First-principles data

Task: estimate the BLYP result for orthorhombic Au1 Bi1 O1 S1 (Cmme) (remark: doubtful: it includes the strain energy of another functional's geometry).
Answer: energy of formation -0.49 eV/atom

Task: estimate the MACE-MPA-0 (machine-learned potential) result for orthorhombic O3 Ti1 (Cmcm) (remark: doubtful: it includes the strain energy of another functional's geometry).
Answer: energy of formation -2.16 eV/atom

Task: estimate the LAK result for cubic Ag1 Au1 Cu1 In1 (F-43m) (remark: doubtful: it includes the strain energy of another functional's geometry).
Answer: energy of formation 0.05 eV/atom

Task: estimate the DFT (PBEsol) result for monoclinic Mg3 Nb2 O8 (C2/m).
Answer: energy of formation -2.80 eV/atom

Q: What does DFT-LDA give for monoclinic Ge2 S2 Se1 Te1 (Pm) (remark: doubtful: it includes the strain energy of another functional's geometry)?
A: The energy of formation is -0.17 eV/atom.

Task: estimate the WC result for monoclinic Ag3 Bi1 Se4 (Pc) (remark: doubtful: it includes the strain energy of another functional's geometry).
Answer: energy of formation 0.09 eV/atom

Q: What does r²SCAN+rVV10 give for monoclinic Hf2 S2 Se1 Te1 (Pm)?
A: The energy of formation is -1.35 eV/atom.

Q: What does WC give for Cu3Au-type Pd3Pb?
A: The energy of formation is -0.31 eV/atom.
As measured, Pd3Pb (Pm-3m) has a formation enthalpy of -118.4 kJ/mol, or -0.3068 eV/atom (high-temperature direct synthesis calorimetry).

Task: estimate the PET-OMat-S (machine-learned potential) result for Ba2CoAuN (P4/mmm).
Answer: energy of formation -0.53 eV/atom

Task: estimate the DFT (PBEsol) result for Mn3Pd4In (I4/mmm) (remark: not the ground state).
Answer: energy of formation -0.22 eV/atom

Task: estimate the MACE-MPA-0 (machine-learned potential) result for PbGe3O8 (C2/m).
Answer: energy of formation -1.51 eV/atom

Q: What does vdW-DF3-opt1 give for cubic Bi2 Ru1 (Fm-3m)?
A: The energy of formation is 0.24 eV/atom.

Q: What does PET-OMAD-S (machine-learned potential) give for monoclinic As1 Cd1 Cu1 La1 P1 (Cm)?
A: The energy of formation is -0.69 eV/atom.

Task: estimate the vdW-DF3-opt2 result for tetragonal Ag3 Ba2 S2 Se2 (I4/mmm) (remark: doubtful: it includes the strain energy of another functional's geometry).
Answer: energy of formation -1.01 eV/atom

Task: estimate the DFT (PBEsol) result for monoclinic Bi1 In1 O2 (C2/c).
Answer: energy of formation -1.20 eV/atom

Task: estimate the SCAN result for RaAg2SiTe4 (I222) (remark: doubtful: it includes the strain energy of another functional's geometry).
Answer: energy of formation -0.56 eV/atom

Q: What does MS1 give for monoclinic Hg1 S4 Te1 Zn4 (Cm) (remark: doubtful: it includes the strain energy of another functional's geometry)?
A: The energy of formation is -0.58 eV/atom.

Q: What does DFT (r2SCAN) give for monoclinic Sc1 Se4 Tl2 Y1 (P2/m)?
A: The energy of formation is -1.54 eV/atom.

Q: What does rSCAN give for In4Al2Sb3As3 (P3m1) (remark: doubtful: it includes the strain energy of another functional's geometry)?
A: The energy of formation is -0.31 eV/atom.

Q: What does DFT (r2SCAN) give for orthorhombic Ni1 Pt1 Rh6 (Cmmm)?
A: The energy of formation is 0.00 eV/atom.

Task: estimate the hybrid DFT (HSE06) result for Y4NiGa3 (Imm2) (remark: doubtful: it includes the strain energy of another functional's geometry).
Answer: energy of formation -0.65 eV/atom

Task: estimate the DFT (r2SCAN) result for rhombohedral Cd1 Hg3 S3 Te1 (R3m).
Answer: energy of formation -0.35 eV/atom

Task: estimate the hybrid DFT (HSE06) result for trigonal Cd2 S1 Se2 Sn1 (P-3m1) (remark: doubtful: it includes the strain energy of another functional's geometry).
Answer: energy of formation -0.52 eV/atom

Q: What does DFT (r2SCAN) give for hexagonal Bi2 Ni1 Zr6 (P-62m)?
A: The energy of formation is -0.45 eV/atom.

Q: What does MACE-MPA-0+D3(BJ) (machine-learned potential) give for HfZrTiSiO8 (I-4)?
A: The energy of formation is -3.39 eV/atom.

Task: estimate the PET-OMat-S (machine-learned potential) result for trigonal Nb1 Pt1 S6 Sn1 (P3m1) (remark: doubtful: it includes the strain energy of another functional's geometry).
Answer: energy of formation -0.55 eV/atom

Task: estimate the DFT (PBEsol) result for orthorhombic Ba1 O6 Pb1 Ti2 (Pmm2).
Answer: energy of formation -2.84 eV/atom

Task: estimate the DFT (PBEsol) result for tetragonal As4 Be1 Si2 Zn1 (I-42m).
Answer: energy of formation -0.16 eV/atom

Q: What does DFT (PBEsol) give for orthorhombic Ca2 O1 S1 (Pmma)?
A: The energy of formation is -2.34 eV/atom.

Task: estimate the rMS-RPBEl result for tetragonal Ca1 Mo1 Se4 (I4_1/a) (remark: doubtful: it includes the strain energy of another functional's geometry).
Answer: energy of formation -0.59 eV/atom

Q: What does SevenNet-0 (machine-learned potential) give for orthorhombic Bi1 Cu3 In2 (Amm2)?
A: The energy of formation is 0.14 eV/atom.

Q: What does DFT (PBEsol) give for tetragonal Na4 O5 U1 (I4/m)?
A: The energy of formation is -2.34 eV/atom.
In experiments on it, the formation enthalpy is -2456.6 kJ/mol (298.15 K, weighted average, selected value, solution calorimetry).